Computed values

Ga2Al2P3As (space group Pm, No. 6); GGA-PBE; harmonic average of the effective mass of holes over crystal directions 0.288 m_e
Yb3SnO (ytterbium tin oxide) (space group Pm-3m, No. 221); r²SCAN+rVV10; bulk modulus 73 GPa
beta-Cu2HgI4 (space group I-42m), +1.2% uniaxial strain along [110]; GGA-PBE; harmonic average of the effective mass of holes over crystal directions 0.462 m_e; E(ε) − E(0) 0.390 meV/atom; uniaxial stress (+ tensile, − compressive) 0.328 GPa
CrFeAlSb (space group P21), +2% uniaxial strain along [001]; optB86b-vdW; maximum spin magnetic moment on a single atom 2.194 μ_B
Pd2Pt2GeSi3 (space group Pm, No. 6); SCAN (remark: doubtful: it includes the strain energy of another functional's geometry); enthalpy of formation -0.7 eV per atom
L11 CoPt; revTPSS (remark: not the ground state); enthalpy of formation 0.0 eV per atom; vs measured: CoPt (P4/mmm): formation enthalpy -25 kJ/mol, or -0.13 eV/atom (thermochemical compilation)
Cu5NiSn2 (space group Pmm2), -0.8% uniaxial strain along [010]; GGA-PBE; volume 14 Å³/atom
lithium fluoride (LiF) (space group Fm-3m, No. 225); GW (G0W0@PBEsol); calculated minimum direct energy gap 13.74 eV; vs measured: band gap 13.6 eV (direct, at zone centre)
strontium magnesium fluoride (SrMgF4) (space group Cmc2_1, No. 36), biaxially strained by -2% in the (001) plane; PBE+D4 (remark: doubtful); harmonic average of the effective mass of holes over crystal directions 5.832 m_e
GeSiO4 (space group P21), -0.8% biaxial strain in the (001) plane; revPBE+D3(BJ); calculated minimum direct energy gap 4.298 eV
cubic PbZrO3 (space group Pm-3m); LAK (remark: doubtful); harmonic average of the effective mass of holes over crystal directions 1.605 m_e
SnSiO4 (space group P2_1, No. 4); GGA-PBEsol; volume 15 Å³/atom
TaP (space group I41md); GGA-PBEsol; wavenumber of the lowest-lying optical phonon at the Brillouin zone centre (negative if imaginary) 143.8 cm⁻¹
ScInN2 (scandium indium nitride) (space group Pmm2, No. 25); MACE-MPA-0 (machine-learned potential); GH 105.1 GPa; VRH-averaged elastic modulus E 261.1 GPa; Voigt-Reuss-Hill Poisson ratio ν_VRH 0.242; longitudinal sound speed in the polycrystalline material 6.957 km/s; polycrystalline transverse sound velocity 4.056 km/s; Debye temperature derived from elastic moduli 581.8 K
rock-salt gallium antimonide; GGA-PBE; density of electronic states g(E) within roughly 0.2 eV on either side of the Fermi level 0.560 states/eV per atom; avg. Fermi velocity vF 11.64 10⁵ m/s
SnSbBr (space group P3m1); rVV10 (remark: doubtful: it relaxed to a cell whose proportions differ from the given one's by over 8%); density of electronic states g(E) within roughly 0.2 eV on either side of the Fermi level 0.400 states/eV per atom; avg. Fermi velocity vF 3.790 10⁵ m/s; elastic constant C11 39.31 GPa; elastic constant C12 31.16 GPa; elastic constant C13 24.24 GPa; elastic constant C33 38.47 GPa
Sc4GaN5 (scandium gallium nitride) (space group R-3m, No. 166), constrained to the Sc4InN5 lattice; LDA (remark: doubtful: the gap is so narrow that the bands may be inverted); harmonic average of the effective mass of holes over crystal directions 0.630 m_e
Fe-Co-Pd-Ni compound Fe2CoPdNi4 (space group Pmmm, No. 47); PET-OMat-S (machine-learned potential) (remark: without LO-TO splitting); highest-frequency Γ mode without LO–TO splitting 264 cm⁻¹
Co3NiSi8 (cobalt nickel silicide) (space group C2/m, No. 12), biaxially strained by +0.5% in the (001) plane; GGA-PBEsol; largest Si–ligand distance in the first coordination shell 2.338 Å; (001) out-of-plane strain -0.499 %
ScZnAlO4 (space group R3m), +1% biaxial strain in the (0001) plane; HSE06; calculated minimum direct energy gap 5.085 eV
2H-SiC (space group P63mc); GGA-PBE (remark: doubtful: it includes the strain energy of another functional's geometry); relative total energy (R3m phase taken as zero) 3.45 meV/atom
hcp rhenium, biaxially strained by +1% in the (11-20) plane; LDA; calculated bandgap energy 0.0 eV; vs measured: unstrained Re (P63/mmc): band gap 0 eV (a metal, no gap)
TaNb (space group Cmmm), +2.25% shear strain between [010] and [001]; GGA-PBEsol; density of electronic states g(E) within roughly 0.2 eV on either side of the Fermi level 1.384 states/eV per atom; avg. Fermi velocity vF 5.409 10⁵ m/s; E(ε) − E(0) 1.499 meV/atom; τ 1.335 GPa
Al2Ga2N3Sb (space group P3m1, No. 156); PET-OMat-S (machine-learned potential); elastic constant C44 19.76 GPa